Simulation summary

With r²SCAN+rVV10, we obtain for bismuth copper oxyselenide (BiCuOSe) (P4/nmm) an average volume per atom of 17.1 Å^3/atom.

With MS2, we obtain for alpha-AlLiSi2O6 a C33 of 281 GPa, a C44 of 102 GPa and a C66 of 81.8 GPa.

With r²SCAN+D4, we obtain for rock-salt sodium chloride a ΔEf of -2.13 eV/atom. Experimentally, it has a formation enthalpy of -411 kJ/mol, or -2.13 eV/atom (298 K, bomb calorimetry).

Calculations on ZnSO4·7H2O (P212121) with vdW-DF3-opt2 yield a C33 of 37.0 GPa, a C44 of 12.5 GPa and a C66 of 19.5 GPa.

Calculations on orthoferrite YFeO3 with DFT-HSE06 yield a high-frequency dielectric constant of 4.96.

With HSE06+D3, we obtain for scandium aluminate perovskite (Pnma) a lattice parameter along the a axis of 5.181 angstrom, a b of 7.131 angstrom and a c lattice constant of 4.884 angstrom. Measurements on it find a = 5.232, b = 7.205, c = 4.937 Å (283 K, diffraction, on the paper's own axes).

With DD-r²SCANH with spin-orbit coupling, we obtain for orthorhombic cesium lead bromide (structure relaxed with r2SCAN+rVV10) a computed E_gap of 2.33 eV.

With QSGW with the vertex, we obtain for claudetite (As2O3) (P21/c) (on the r2SCAN+rVV10 structure) a computed E_gap of 6.65 eV. Experimentally, it has a band gap of 4.0 eV (monoclinic).

With r²SCAN+D3, we obtain for Au2Er (I4/mmm) a lattice parameter along the a axis of 3.659 angstrom and a c lattice constant of 8.898 angstrom. In experiments on Au2Er (I4/mmm), a = 3.665, c = 8.932 Å (CaC2 type).

With DFT-PBE, we obtain for K3CdB5O10 (P21/c) (remark: it relaxed far from the starting structure) a lattice parameter along the a axis of 7.782 angstrom, a b of 19.613 angstrom, a c lattice constant of 8.568 angstrom and a beta of 119.41 deg.

With RPBE, we obtain for antiperovskite Ni3MgC a spin moment of nickel of 0.00 μB.

With revPBE+D3, we obtain for NaSb (P21/c) an average volume per atom of 27.3 Å^3/atom. As measured, it has a volume of 29.80 Å³/atom (diffraction).

With PBE+D3, we obtain for hcp Re (P63/mmc) an orientation-averaged shear modulus G of 185 GPa, a tensile modulus (isotropic) of 479 GPa, a ν (polycrystalline) of 0.292, a C11 of 648 GPa, a C12 of 283 GPa and a C13 of 223 GPa. In experiments on it, the shear modulus is 181 GPa (hcp), the Young's modulus is 461.1 GPa (single crystal, Hill average of measured single-crystal constants), the Poisson's ratio is 0.3 (hcp), the C11 is 612.6 GPa (single crystal, 298 K, adiabatic), the C12 is 277 GPa (hexagonal, single crystal, 293 K, ultrasonic) and the C13 is 206 GPa (single crystal, 300 K).

With DFT-PBE, we obtain for geikielite (MgTiO3) (R-3) a ΔEf of -2.95 eV/atom. In experiments on MgTiO3 (R-3), the formation enthalpy is -3.26 eV/atom (298 K, Kubaschewski's thermochemical tables).

Calculations on Nb2Mn4O9 (P-3c1) with HSEsol yield a high-frequency dielectric constant of 4.73.

With HSE06+D3, we obtain for langasite-type CTGS a lattice parameter along the a axis of 8.039 angstrom and a c lattice constant of 4.951 angstrom. Measurements on it find a = 8.107, c = 4.982 Å (single crystal, single-crystal X-ray diffraction).

Calculations on Al20Ti2La (Fd-3m) with DFT-HSE06 yield a net magnetization of 0.00 μB/atom.

Calculations on molybdenum pentafluoride (MoF5) (C2/m) with revPBE+D3 (remark: D3 may have made this false) yield a lattice parameter along the a axis of 9.754 angstrom, a b of 14.525 angstrom, a c lattice constant of 5.281 angstrom and a beta of 95.41 deg. As measured, MoF5 (C2/m) has a = 9.472, b = 14.12, c = 5.086 Å (single crystal, 100 K, single-crystal XRD, on the paper's own axes).

With r²SCAN+D3, we obtain for bcc vanadium a spin moment of vanadium of 0.00 μB.

With HSE06, corrected for spin-orbit coupling, we obtain for MgAgAs-type hafnium nickel tin a computed E_gap of 0.40 eV. When it is measured, the band gap is 0.22 eV (half-Heusler, approximate, undoped).

With PBE+D3, we obtain for iridarsenite (IrAs2) (P21/c) a ΔEf of -0.48 eV/atom.

With BLYP, we obtain for Bi2Mo3O12 (P21/c) (remark: it relaxed far from the starting structure) a computed direct band gap of 3.00 eV. Measurements on Bi2Mo3O12 (P21/c) find a band gap of 2.88 eV.

Calculations on marcasite-type iron diselenide (Pnnm) with vdW-DF3-opt2 yield a lattice parameter along the a axis of 4.783 angstrom, a b of 5.752 angstrom and a c lattice constant of 3.573 angstrom. When FeSe2 (Pnnm) is measured, a = 4.783, b = 5.777, c = 3.579 Å (50 K, diffraction, on the paper's own axes).

With r²SCAN+rVV10, we obtain for vanadium(III) oxychloride (VOCl) (Pmmn) (remark: in its own antiferromagnetic order) a net magnetization of 0.00 μB/atom.